DFT results

CoNi [I4$_1$/amd], Pt-on-Co substitution, 1 in every 16 substituted
functional: r2SCAN+rVV10
mean density of states in a window of roughly ±0.4 eV centred on E$_F$: 0.834 states/eV per atom
near-E$_F$ spin polarization: -67.40 %
total spin magnetic moment of the cell: 39.59 Bohr magnetons
maximum local spin moment: 2.004 Bohr magnetons

Ti$_3$Nb$_3$Pt$_2$ [R32]
functional: MACE-MPA-0 (machine-learned potential)
K$_0$: 205 GPa

Sc3BiTe2 [I4/mmm]
functional: DFT (PBEsol)
lowest q = 0 optical phonon frequency ν$_{opt}$ (minus sign if imaginary): 40.22 1/cm

Ta$_3$W$_{12}$Mo [C2/m], Zr-on-W substitution (site 5 of 6), 1 in every 36 substituted
functional: DFT (PBEsol)
remark: doubtful
substitution energy E$_{sub}$: 0.66 eV

Mg$_3$Se$_2$Te [Cc]
functional: r2SCAN+D3(BJ)
calculated maximum gap around the Fermi energy: 2.951 eV
calculated E$_{LUMO}$ − E$_{HOMO}$: 2.951 eV

YInO3 [P63cm], Te substituting for In, 1 in 6
functional: r2SCAN0
remark: doubtful: a missing or small moment may come from starting with too little spin, or none
calculated maximum gap around the Fermi energy: 1.495 eV
calculated E$_{LUMO}$ − E$_{HOMO}$: 0.000 eV
total spin magnetic moment of the cell: 0.000 Bohr magnetons
maximum local spin moment: 0.000 Bohr magnetons
lab value: undoped YInO3 (P63cm): band gap 3.8 eV (powder, diffuse reflectance edge)

Heusler ZrAu2In [Fm-3m], neutral Au vacancy, 32-atom cell, from the pure elements
functional: r2SCAN+SOC
remark: doubtful: it includes the strain energy of another functional's geometry
ΔE$_f$: 0.67 eV

Fe$_5$Pt$_2$PdNi$_2$ [Pmmm]
functional: DFT (PBEsol)
K$_0$: 216 GPa

ZrF$_4$ [I4$_1$/amd], Sb-on-Zr substitution, 1 in every 8 substituted
functional: HSE06 hybrid DFT
cell parameter a: 6.531 angstrom
unit-cell edge length c: 5.821 angstrom
⟨d⟩ from the doped site to its 8 NNs: 2.164 angstrom
relative variation of the volume per atom: 0.916 %

Sr$_2$Zn$_7$Al [P-4m2], neutral Al interstitial, supercell of 30 atoms
functional: HSE06 hybrid DFT
mean density of states in a window of roughly ±0.4 eV centred on E$_F$: 0.363 states/eV per atom

RbIrTe$_2$ [R-3m]
functional: PET-OMAD-S (machine-learned potential)
isotropic shear modulus μ (Hill approximation): 21.22 GPa
Young's modulus E in the Hill approximation: 55.44 GPa
elastic constant C$_{11}$: 112.1 GPa
elastic constant C$_{12}$: 37.24 GPa
elastic constant C$_{13}$: 27.99 GPa
elastic constant C$_{33}$: 52.43 GPa

Ti$_5$Te$_4$ [I4/m]
functional: DFT (PBEsol)
cell parameter a: 10.08 angstrom
unit-cell edge length c: 3.657 angstrom
lab value: a = 10.16, c = 3.77 Å (Te4Ti5 type)

Na$_3$TeF [Pm-3m], I-on-Te substitution, 1 in every 8 substituted
functional: PBEsol+D3(BJ)
remark: doubtful
substitution energy E$_{sub}$: 0.63 eV

C15 TaCr$_2$, Cd-on-Ta substitution, 1 in every 8 substituted
functional: DFT-LDA
substitution energy E$_{sub}$: 1.54 eV

RbKFe2Se4 [C2], Sb substituting for Se (5-fold site), 1 in 16
functional: WC
remark: doubtful: it includes the strain energy of another functional's geometry
substitution energy E$_{sub}$: 2.06 eV

ZrRhSn [P-62c]
functional: r2SCAN meta-GGA
cell parameter a: 7.353 angstrom
unit-cell edge length c: 7.296 angstrom
lab value: a = 7.342, c = 7.218 Å (X-ray diffraction)

HfZr6Ti5Fe2Se4 [Cm]
functional: HSE06 hybrid DFT
remark: doubtful: it includes the strain energy of another functional's geometry
enthalpy of formation: -0.54 eV/atom

WMo6 [I4/mmm], (001) surface, 11.0 Å film
functional: DFT (PBEsol)
work function φ: 3.98 eV

Ti$_5$WRu$_6$ [Immm]
functional: DFT-LDA
remark: doubtful: it includes the strain energy of another functional's geometry
enthalpy of formation: -0.59 eV/atom

Ti$_2$Nb$_3$N$_5$(100) slab [C2/m], 10.2 Å thick film
functional: HSE06 hybrid DFT
calculated band gap: 0.00 eV

Ca$_2$CoPtN [P4/mmm], neutral Co vacancy defect, 30 atoms per supercell, pure elements as reference
functional: r2SCAN meta-GGA
remark: doubtful: the cells may be in different spin or electronic states, so their differences needn't come from the stated change
ΔE$_f$: 0.71 eV

SnBiSbTe$_4$, atomically thin sheet
functional: DFT (PBEsol)
CBM depth below vacuum: 4.35 eV

SrCa$_2$Te$_3$ [Immm]
functional: DFT-LDA
K$_0$: 43 GPa

NaZnAsO$_4$(100) slab [I-4], 12.8 Å thick film
functional: DFT-LDA
E$_{vac}$ − E$_{VBM}$: 6.93 eV

W8Ru [I4/mmm]
functional: DFT-LDA
remark: doubtful: it includes the strain energy of another functional's geometry
enthalpy of formation: 0.11 eV/atom

NbMo$_3$Se$_6$Te$_2$ [P3m1], I-on-Te substitution (site 1 of 2), 1 in every 8 substituted
functional: rVV10
mean density of states in a window of roughly ±0.4 eV centred on E$_F$: 0.373 states/eV per atom

MgY$_6$Ru$_5$ [C2/m], Ag-on-Ru substitution (site 3 of 3), 1 in every 10 substituted
functional: AM05
mean density of states in a window of roughly ±0.4 eV centred on E$_F$: 0.579 states/eV per atom

Hg$_7$Se$_3$Te$_4$ [Cm], neutral Hg vacancy defect (site 1 of 7), 42 atoms per supercell, pure elements as reference
functional: HSE06 hybrid DFT
remark: doubtful: it includes the strain energy of another functional's geometry
ΔE$_f$: 2.30 eV

Sr2ZnAl3 [Cm], (010) surface, 4.7 Å film
functional: r2SCAN meta-GGA
work function φ: 3.14 eV

ordered Ga$_{0.5}$Al$_{0.5}$As [P3m1], Pb-on-Ga substitution (site 1 of 3), 1 in every 12 substituted
functional: DFT-LDA
remark: doubtful: it includes the strain energy of another functional's geometry
substitution energy E$_{sub}$: 1.63 eV

Sn$_6$GaGe$_8$C$_3$ [Cm], near configuration
functional: HSE06 hybrid DFT
mean density of states in a window of roughly ±0.4 eV centred on E$_F$: 0.096 states/eV per atom

Pd$_8$AuZn$_2$(001) slab [C2/m], 5.9 Å thick film
functional: HSE06 hybrid DFT
work function φ: 4.66 eV